Computed values

crystal	space group	case	theory	remark	result	experimental value
CuC₂N₃	Pnma, no. 62	at 4 GPa	PBEsol	doubtful	electron effective mass m* 0.77 mₑ	-
4H-SnS₂	-	+1% uniaxial strain along [11-20]	MACE-MPA-0+D3(BJ) (machine-learned potential)	-	strain energy E_s 0.844 meV atom⁻¹; uniaxial stress (tension positive) 1.208 GPa	-
cubic CaSiO3 perovskite	Pm-3m	-1.5% biaxial strain in the (001) plane	LDA	-	calculated band gap E_g 4.1 eV	-
TiMnFePt	F4̄3m, no. 216	+0.75% biaxial strain in the (001) plane	rVV10	-	total magnetic moment per atom 1.2 μ_B/atom	-
ScAl₂GeNO	R3̄m, no. 166	-	HSE06	-	calculated band gap E_g 0.0 eV	-
Pt₆Te₅S	R32, no. 155	on the lattice of Pd6Te5S	r2SCAN	-	density of states N(E) averaged over approximately E_F ± 0.4 eV 0.518 states/eV per atom	-
La₃YSc₂O₆	C2/m, no. 12	-	LAK	-	density of states N(E) averaged over approximately E_F ± 0.4 eV 0.319 states/eV per atom	-
HgZnSSe	R3m, no. 160	-1.5% biaxial strain in the (0001) plane	PBE0	-	calculated band gap E_g 1.4 eV	-
Ba₂Zn₂PAsO	Cm, no. 8	-	r2SCAN	-	formation energy from the elements -1.4 eV per atom	-
Ga2STe2	Imm2	+1.5% biaxial strain in the (100) plane	TASK	-	calculated direct band gap 2.574 eV	-
PbHfO₃	Amm2, no. 38	on the lattice of PbTiO3	HSE06	-	calculated band gap E_g 3.6 eV	unstrained PbHfO3 (perovskite, Pbam): band gap 3.4 eV (optical measurement)
CeIrGe₃	I4mm, no. 107	-	PBEsol	-	cell volume per atom 19 Å3/atom	-